[r²SCAN+D3(BJ)] TaZr2Se6 in P-3m1: unit-cell parameter a = 3.685 angstrom, c = 18.56 angstrom, crystallographic density D_x = 6.370 g/cm³, mean NN distance = 2.656 angstrom
[PBEsol] MnP-type PtSi, +3% (100) biaxial strain: unit-cell parameter a = 5.443 angstrom, b = 3.716 angstrom, c = 6.091 angstrom, crystallographic density D_x = 12.04 g/cm³, mean NN distance = 2.417 angstrom, minimum distance from Pt to its nearest neighbors = 2.417 angstrom [experimental value: PtSi (Pnma): a = 5.595, b = 3.603, c = 5.932 Å (diffraction, on the paper's own axes); unstrained PtSi (MnP type, Pnma): density = 12.4 g/cm³]
[rVV10] ZrSn3Se8 in P2/m: unit-cell parameter a = 6.074 angstrom, b = 7.830 angstrom, c = 6.815 angstrom, crystallographic density D_x = 5.529 g/cm³, mean NN distance = 2.758 angstrom, conventional-cell β = 90.58 degrees
[r²SCAN] Y2ZrP3 in Fmmm: unit-cell parameter a = 5.540 angstrom, b = 5.541 angstrom, c = 16.57 angstrom, crystallographic density D_x = 4.725 g/cm³, mean NN distance = 2.719 angstrom, average bond length from Zr to its 6 closest atoms = 2.740 angstrom